Computed values

[PET-OMat-S (machine-learned potential)] InAl3GaSb5 in Pm: modulus of rigidity (Hill average) = 24.87 GPa, Young's modulus (Voigt–Reuss–Hill average) = 62.72 GPa, maximum zone-centre vibrational frequency of the computational cell = 312.3 cm⁻¹, mixing enthalpy with respect to R3m InGa₄Sb₅ and R3m InAl₄Sb₅ = 0.726 meV/atom, Poisson's ratio (Hill) = 0.261, empirically predicted hardness HV = 3.755 GPa
[MACE-MPA-0+D3(BJ) (machine-learned potential)] MgCu2SnTe4 in I-4, neutral Cu vacancy (site 1 of 2), 32-atom cell, from the pure elements: formation enthalpy = 0.3 eV
[PBE] InGaPAs(112̄0) surface in R3m, No. 160, film thickness 6.2 Å: ionisation energy = 5.1 eV
[PBEsol] VTaC₂(112̄0) surface in R3̄m, No. 166, film thickness 6.2 Å (remark: doubtful: it includes the strain energy of another functional's geometry): surface energy per unit area = 3.5 J/m²
[PBEsol] Ge3N4 in I-43d, B substituting for Ge, 1 in 12: total spin magnetic moment of the cell = 0.999 μB, maximum site-projected spin moment = 0.074 μB
[PET-OMat-S (machine-learned potential)] HfNbV₂O₈ in Pmmm, No. 47: volume per atom = 12 A^3/atom
[PBEsol] CdSnHg2S4 in P4/mmm: a-axis lattice constant = 3.895 Å, lattice parameter c = 11.03 Å, density ρ = 7.548 g/cc, mean NN distance = 2.719 Å, mean interatomic distance between sulfur and its 6 nearest neighbouring atoms = 2.755 Å
[PBE0] Sn2Ge2TeS5 in P21: calculated energy gap = 2.6 eV
[MACE-MPA-0+D3(BJ) (machine-learned potential)] HfZrSnS6 in P3m1, Bi substituting for Zr, 1 in 4: substitution energy = 4.6 eV
[r2SCAN] HfZrSiGeO8 in I-4m2, neutral O vacancy (next to 1 Ge), 36-atom cell, from the pure elements (remark: doubtful: it includes the strain energy of another functional's geometry): formation enthalpy = 3.9 eV
[PBE+D3(BJ)] WMoSe3Te in P3m1, neutral Se vacancy (site 6 of 6), 36-atom cell, from the pure elements: formation enthalpy = 3.2 eV
[PET-MAD-S 1.6 (machine-learned potential)] Ga₄AlSb₅ in R3m, No. 160: wavenumber of the lowest-lying optical phonon at the Brillouin zone centre (negative if imaginary) = 32.63 cm⁻¹
[PBEsol] ZrS in P63/mmc, (10-10) surface, 5.8 Å film: surface energy per unit area = 1.2 J/m²
[WC] InFe₃O₆ in R3, No. 146, substitutional Co impurity at the Fe site (site 3 of 3), on 1 of 12 sublattice sites: total spin magnetic moment of the cell = 15 μB, maximum site-projected spin moment = 3.773 μB
[r2SCAN] H4NF in P63mc, O substituting for N, 1 in 6: a-axis lattice constant = 4.416 Å, lattice parameter c = 7.217 Å, average bond length at the dopant site (4 nearest neighbors) = 1.158 Å, volume change per atom = 1.352 %
[PBE] wurtzite AlAs in P63mc: calculated widest gap in the density of states around EF = 1.712 eV, calculated energy gap between occupied and unoccupied states = 1.712 eV; vs expt.: AlAs (F-43m): band gap 2.16 eV
[PBE] WMoTe₄, substitutional P impurity at the Te site (site 2 of 4) in a sheet, P doping level: 4.17% (remark: doubtful): workfunction = 4.4 eV
[PBE] t-HfO₂(100) surface, film thickness 10.8 Å: ionisation energy = 5.8 eV
[PBEsol] Fe₃CoPdNi(010) surface in Amm2, No. 38, film thickness 7.4 Å: calculated energy gap = 0.0 eV
[PBEsol] InGa₂N₃(100) surface in Cmc2₁, No. 36, film thickness 9.9 Å: surface energy per unit area = 1.7 J/m²
[vdW-DF-cx] CsCl-type BeNi(110) surface, film thickness 11.0 Å: workfunction = 5.2 eV
[PBE] diamond-cubic Ge: a-axis lattice constant = 5.767 Å; vs expt.: a = 5.658 Å (diamond, table headed low temperature)
[PBE+D3(BJ)] lithium-intercalated graphite (LiC₆), (101̄0) surface, film thickness 7.5 Å: workfunction = 5.6 eV
[PBE+D3(BJ)] nevskite (BiSe) in P-3m1, N substituting for Se (site 1 of 3), 1 in 18: substitution energy = 2.4 eV
[r2SCAN] In₂PAs in P4̄m2, No. 115, substitutional Si impurity at the As site, on 1 of 8 sublattice sites (remark: doubtful): substitution energy = 1.8 eV
[revPBE] KAuF₄ in I4/mcm, No. 140, substitutional Cl impurity at the F site, on 1 of 16 sublattice sites (remark: doubtful: it includes the strain energy of another functional's geometry): substitution energy = 1.5 eV
[r2SCAN+SOC] TaPbS2 in P63/mmc, (11-20) surface, 5.1 Å film (remark: doubtful): density of states within about 0.2 eV of the Fermi energy = 0.286 states/eV per atom
[PET-MAD-S 1.6 (machine-learned potential)] TaNb₂N₃(101̄0) surface in R32, No. 155, film thickness 4.4 Å: surface energy per unit area = 3.3 J/m²
[HSE03] ZrTiTe₂Se₂, two-dimensional (2D) nanosheet (remark: doubtful: the step to a band edge, which was taken from another method's bands, may not hold here): calculated energy gap = 0.0 eV
[PBE] Na₂TaNbO₆(112̄0) surface in R3̄, No. 148, film thickness 8.3 Å: mean NN distance = 2.001 Å, extent of the slab's atomic coordinates along the surface normal = 7.661 Å, shortest nearest-neighbor distance = 1.788 Å
[r2SCAN] WMoSi₄(100) surface in Cmmm, No. 65, film thickness 6.8 Å: surface energy per unit area = 2.4 J/m²
[WC] TaMo in Cmmm, (100) surface, 11.2 Å film: density of states within about 0.2 eV of the Fermi energy = 1.151 states/eV per atom